DFT results

Task: estimate the PET-MAD-S 1.6 (machine-learned potential) result for OsO₃ (#221).
Answer: shear modulus (Hill average) 129.3 GPa, Young's modulus (Hill average) 328.8 GPa, elastic constant C11 561.1 GPa, elastic constant C12 78.37 GPa, elastic constant C44 82.86 GPa and Poisson's ratio (Hill average) 0.271

Task: estimate the optB88-vdW result for PdNiSi₂ (#4) (-2.25% [001] uniaxial strain).
Answer: density of states within about 0.2 eV of the Fermi level 0.317 states/eV per atom

Q: What does r²SCAN give for rock-salt LaTe?
A: The bulk modulus is 58 GPa.
Experiment gives LaTe (Fm-3m) a bulk modulus of 55 GPa.

Task: estimate the PBEsol result for spinel MgRh₂O₄.
Answer: formation energy -1.36 eV per atom

Q: What does PBE give for YSc₂N₃ (#164) (-0.5% (0001) biaxial strain)?
A: The density of states within about 0.4 eV of the Fermi level is 0.038 states/eV per atom.

Q: What does PBEsol give for Al2AgCu (P-6m2)?
A: The formation energy is -0.08 eV per atom.

Q: What does HSE06@PBE give for a two-dimensional crystal of AlGa₅Se₆ (+1.5% equibiaxial in-plane strain) (remark: doubtful)?
A: The electron affinity is 3.81 eV.

Q: What does HSE06@PBE give for In2AlGaSSe3 (P3m1) (-1.6% uniaxial strain along [1-100])?
A: The calculated band gap is 1.44 eV.